1. TiN3Cl3 [P-1]: PBEsol+DMFT largest long-lived d-shell local moment in the paramagnetic state 0.000 Bohr magnetons, maximum instantaneous local moment of a d shell 1.302 Bohr magnetons
2. Ca3Sc2HfAs6 [C2/m], (010) surface, 5.9 Å film: DFT (r2SCAN) mean nearest-neighbour distance 2.734 angstrom, z_max − z_min of the slab's atomic positions 4.236 angstrom, shortest interatomic distance 2.639 angstrom
3. TaMoO4 [I4_1md], (1 0 0) surface plane, slab thickness = 10.3 Å: DFT (r2SCAN) surface energy 1.42 J m-2
4. BaS3 [Aea2], (1 0 0) surface plane, slab thickness = 10.3 Å: hybrid DFT (HSE06) calculated bandgap energy 2.18 eV [experiment: BaS3 (P-421m): optical gap 2.6 eV (give or take 0.1, at room temperature, from a Tauc plot of transmittance, on a polycrystalline film)]